Simulation summary

[r2SCAN] Y2PdAg (P4/mmm), neutral Pd-on-Y antisite, 32-atom cell: density of states within about 0.4 eV of the Fermi level = 0.634 states/eV per atom
[LDA] Ba3SnCl2 (Immm), (010) surface, 9.9 Å film: surface energy = 0.5 J/m²
[r²SCAN+rVV10] orthorhombic Pd-Au-Sn compound Pd8AuSn2 (Immm): volume = 16 Å³ per atom
[PBEsol] D022 vanadium trialuminide, Sc at the Al position (site 1 of 2), 1 in 27: substitution energy = 0.4 eV
[optB88-vdW] tetragonal La8Sn5P (lanthanum tin phosphide) (I-4), neutral Sn self-interstitial, 28-atom cell: density of states within about 0.4 eV of the Fermi level = 0.810 states/eV per atom
[HISS] tetragonal Mg2YGe2 (magnesium yttrium germanide) (I4/mmm), La at the Y position, 1 in 5: density of states within about 0.4 eV of the Fermi level = 0.346 states/eV per atom
[HSE06] chalcopyrite silver gallium telluride: volume = 31 Å³ per atom [lab value: volume = 29.51 Å³/atom (diffraction)]
[PBEsol] orthorhombic ordered AgCl0.5Br0.5(100) surface (Fmm2), 11.2 Å film: electron affinity = 4.5 eV
[r2SCAN] rhombohedral Ba2CaBiO6 (barium calcium bismuth oxide) (R-3): density of states within about 0.2 eV of the Fermi level = 0.915 states/eV per atom
[r2SCAN] triclinic ordered Ta1.6Nb0.4C (P-1): lattice constant a = 3.113 Å, lattice constant b = 7.326 Å, lattice constant c = 9.613 Å
[PBEsol] tetragonal Sr-Pd-Zn-Ga compound SrPdZnGa2 (I-4m2), neutral Sr vacancy, 25-atom cell, from the pure elements: defect formation energy = 3.3 eV
[HSE06] orthorhombic Ge2Si(110) surface (Cmc2_1), 11.8 Å film, hydrogen-capped: calculated band gap = 1.6 eV
[MACE-MPA-0 (machine-learned potential)] hexagonal Zr-In compound Zr3In (P6_3/mmc): shear modulus (Hill average) = 35.92 GPa, Young's modulus (Hill average) = 96.00 GPa, elastic constant C11 = 134.7 GPa, elastic constant C12 = 88.76 GPa, elastic constant C13 = 62.48 GPa, elastic constant C33 = 184.1 GPa
[PBEsol] Ca2ZnNSb (P4/mmm), neutral Zn vacancy, 30-atom cell, from the pure elements: defect formation energy = 0.8 eV
[r2SCAN] trigonal Pt-Cu compound Pt2Cu (P3m1), neutral Pt-on-Cu antisite (next to 3 Cu and 9 Pt), 36-atom cell: mean outward shift of the defect site's first shell of neighbours = 0.028 Å, largest shift of a host atom = 0.034 Å
[PBEsol] monoclinic Au-In-Al compound Au3InAl(010) surface (P2_1/m), 6.4 Å film: surface energy = 0.9 J/m²
[HSE06] tetragonal ordered InAs0.5Sb0.5(100) surface (P4/nmm), 8.5 Å film (remark: doubtful): density of states within about 0.2 eV of the Fermi level = 0.302 states/eV per atom
[PBEsol] hexagonal YNb2B6 (yttrium niobium boride) (P6/mmm): elastic constant C33 = 412.1 GPa, elastic constant C44 = 235.4 GPa, Poisson's ratio (Hill average) = 0.171, longitudinal speed of sound in a polycrystal = 9.203 km/s, transverse speed of sound in a polycrystal = 5.797 km/s, elastic Debye temperature = 887.5 K
[PBEsol] hexagonal Nb-V-Fe compound Nb2V3Fe (P6_3/mmc), neutral vanadium vacancy, 36-atom cell: density of states within about 0.4 eV of the Fermi level = 1.102 states/eV per atom
[PBEsol] trigonal Hf-Ni-Zn-Al compound Hf2Ni4ZnAl (P-3m1): volume = 14 Å³ per atom
[r²SCAN+D3(BJ)+SOC] hexagonal NbRuGe (niobium ruthenium germanide) (P-6m2), (11-20) slab, 10.6 Å film: density of states within about 0.2 eV of the Fermi level = 0.721 states/eV per atom
[r²SCAN+D3(BJ)] monoclinic ZrVO4 (zirconium vanadium oxide) (C2/m): largest spin moment on one atom = 0.792 μB
[PET-OMat-S+D3(BJ) (machine-learned potential)] monoclinic MoWS3Te (Pm): energy of formation = -0.8 eV per atom
[HSE06] monoclinic Pt-Ag compound PtAg3(010) surface (C2/m), 4.2 Å film: calculated band gap = 0.0 eV
[HSE06] tetragonal BaAuIn2Ge (barium gold indium germanide) (I4mm), (100) slab, 4.7 Å film: calculated band gap = 0.0 eV
[AM05] tetragonal YScSi (yttrium scandium silicide) (I4/mmm), (001) slab, 7.6 Å film: work function = 1.7 eV
[r2SCAN] NbRuRhPt (Pmmm): lattice constant a = 3.815 Å, lattice constant b = 3.882 Å, lattice constant c = 3.987 Å
[r²SCAN+rVV10] tetragonal MnCu2SiS4 (I-42m), In at the Si position, 1 in 5: net spin moment of the cell = 24 μB, largest spin moment on one atom = 4.345 μB
[PET-OMat-S (machine-learned potential)] monoclinic Mn-Fe-Ni compound MnFe5Ni6 (C2/m): volume = 11 Å³ per atom
[HSE06] orthorhombic Ru-Co compound Ru2Co3(001) surface (Immm), 12.6 Å film: calculated band gap = 0.0 eV
[MACE-MPA-0 (machine-learned potential)] orthorhombic TaYN2O (Ima2): volume = 13 Å³ per atom
[r²SCAN+SOC] MgBi2O6 (P42/mnm), Mo substituting for Mg, 1 in 4: substitution energy = -0.3 eV